Q: What does DFT (PBE) give for orthorhombic NbWSi4 (Amm2)?
A: The volume is 14 Å3/atom.

Q: What does DFT (PBEsol) give for cubic BaSrZrSnO6 (F-43m) (ε_[001] = -1.5%, uniaxial)?
A: The volume is 14 Å3/atom.

Q: What does DFT (PBEsol) give for monoclinic ordered TiSi0.625Ge0.375 (Pm) ((001) biaxial strain, ε = +2%)?
A: The volume is 15 Å3/atom.

Measurements on V2O3 (R-3c) find a volume of 9.91 Å³/atom (diffraction).
Task: estimate the DFT (PBE) result for bixbyite V2O3.
Answer: volume 10 Å3/atom

Measurements on unstrained GaN (P63mc) find a volume of 11.52 Å³/atom (diffraction).
Q: What does Stillinger-Weber (force field) give for GaN (ε_[1-100] = +1.2%, uniaxial)?
A: The volume is 12 Å3/atom.

Task: estimate the PET-MAD-S 1.6 (machine-learned potential) result for monoclinic NbTi3Si2Ge2 (Pm).
Answer: volume 16 Å3/atom

Q: What does DFT (PBEsol) give for trigonal ordered Ga0.5Al0.5N (P3m1)?
A: The volume is 11 Å3/atom.

When WP (Pnma) is measured, the volume is 14.39 Å³/atom (diffraction).
Task: estimate the MACE-MPA-0 (machine-learned potential) result for hexagonal WP (P-6m2).
Answer: volume 14 Å3/atom